Calculated properties

| Formula | Functional | Calculated band gap Eg [eV] | lab value |
|---|---|---|---|
| scheelite-type calcium molybdate | WC | 3.38 | band gap 3.87 eV (powder, optical band gap) |